When SrPb (space group Cmcm) is calculated with the RPA on formation and cohesion (on r²SCAN's orbitals), the RPA formation energy is -0.62 eV/atom and the E_coh (RPA) is 2.89 eV/atom.

When copper(II) oxide (CuO) (space group P42/mmc, No. 131) is calculated with the RPA on formation and cohesion (on r²SCAN's orbitals), the RPA formation energy is -0.72 eV/atom and the E_coh (RPA) is 3.58 eV/atom. In the lab, CuO (monoclinic, C2/c) shows a formation enthalpy of -157.3 kJ/mol and a cohesive energy of 3.8272 eV per atom (0 K).

We ran the RPA on formation and cohesion (on r²SCAN's orbitals) on o-B6S and found that its RPA formation energy is -0.32 eV/atom and its E_coh (RPA) is 5.51 eV/atom.

When Ca2SnS4 (space group Cmmm, No. 65) is calculated with the RPA on formation and cohesion (on r²SCAN's orbitals) (remark: from white Sn), the RPA formation energy is -1.60 eV/atom.

We ran the RPA on formation and cohesion (on r²SCAN's orbitals) on Y2PtGe (space group Amm2, No. 38) and found that its RPA formation energy is -1.15 eV/atom and its E_coh (RPA) is 5.65 eV/atom.

When γ-silicon nitride (space group Fd-3m, No. 227) is calculated with the RPA on formation and cohesion (on r²SCAN's orbitals), the RPA formation energy is -1.07 eV/atom and the E_coh (RPA) is 5.71 eV/atom. Experiment gives Si3N4 (Fd-3m) a formation enthalpy of -776 kJ/mol (powder, oxide melt drop solution calorimetry). Experiment gives Si3N4 (α, P31c) a cohesive energy of 3993.2 kJ/mol.

We ran the RPA on formation and cohesion (on r²SCAN's orbitals) on zinc-blende magnesium telluride and found that its RPA formation energy is -1.10 eV/atom and its E_coh (RPA) is 2.90 eV/atom. In experiments on MgTe (phase not stated), the cohesive energy is 571 kJ/mol (heats of formation). In experiments on MgTe (wurtzite, P63mc), the formation enthalpy is -209.3 kJ/mol (298 K).

When Ra2Sb (space group I4/mmm, No. 139) is calculated with the RPA on formation and cohesion (on r²SCAN's orbitals), the RPA formation energy is -0.88 eV/atom and the E_coh (RPA) is 2.71 eV/atom.

When Ba6SrBr14 (space group R-3, No. 148) is calculated with the RPA on formation and cohesion (on r²SCAN's orbitals), the RPA formation energy is -2.54 eV/atom and the E_coh (RPA) is 3.91 eV/atom.

We ran the RPA on formation and cohesion (on r²SCAN's orbitals) on ordered Hf0.5Ti0.5Pd3 (space group Fm-3m, No. 225) (remark: from hcp Ti) and found that its RPA formation energy is -0.81 eV/atom.

We ran the RPA on formation and cohesion (on r²SCAN's orbitals) on orthorhombic LaYO3 (space group Pnma) and found that its RPA formation energy is -3.75 eV/atom.

When BeMoO4 (space group I-4) is calculated with the RPA on formation and cohesion (on r²SCAN's orbitals), the RPA formation energy is -2.21 eV/atom and the E_coh (RPA) is 5.44 eV/atom.